How well do first-principles methods describe double perovskite Gd2ZnTiO6?

Band gap. Measurements give 3.8 eV (powder, diffuse reflectance). Calculations give 3.58 eV with r2SCAN+U, 2.97 eV with GGA-PBE, 4.80 eV with HSE, 3.47 eV with r²SCAN and 3.56 eV with r2SCAN+U+rVV10.